Calculated properties

When CoFe (Pm-3m) is measured, the volume is 11.66 Å³/atom (diffraction). CoFe in Cmmm was studied in GGA-PBE, where its volume equals 11.5 Å³ per atom. A15 Mo3Ga (uniaxially strained by -1.5% along [001]) was studied in r2SCAN meta-GGA, where its density equals 9.914 g/cm³, its mean distance to the nearest neighbour equals 2.530 Å, its shortest distance from Mo to its first shell of neighbours equals 2.434 Å, its longest distance from Mo to its first shell of neighbours equals 3.029 Å and its mean transverse strain equals 0.364 %. As measured, unstrained SrTiO3 (Pm-3m) has a volume of 11.91 Å³/atom (diffraction). Within GGA-PBEsol, cubic STO (uniaxially strained by +2.25% along [111]) is found to have a volume of 12.0 Å³ per atom. Ge3Hf3N8 in P-6 was studied in GGA-PBEsol, where its hole mass (harmonic mean over directions) equals 1.216 m_e. Within PBE+D3(BJ), VPtSSe3 in P3m1 (+0.8% biaxial strain in the (0001) plane) is found to have a strain normal to the (0001) plane of -0.887 %. In experiments on SiC (3C, F-43m), the smallest direct gap is 6.0 eV (298 K). 4H-silicon carbide in P6_3mc was studied in HSE06@PBE, where its calculated smallest direct gap equals 4.413 eV. Gd3CuSnS7 in P6_3 was studied in PBE+U, where its calculated gap between filled and empty bands at the mesh's k-points, which can be wider than the band gap (0 if under 0.1 eV) equals 1.59 eV. Within r2SCAN meta-GGA, beta-NiZn in Pm-3m (-3.6% uniaxial strain along [001]) (remark: doubtful) is found to have an energy relative to the unstrained cell of -0.050 meV/atom.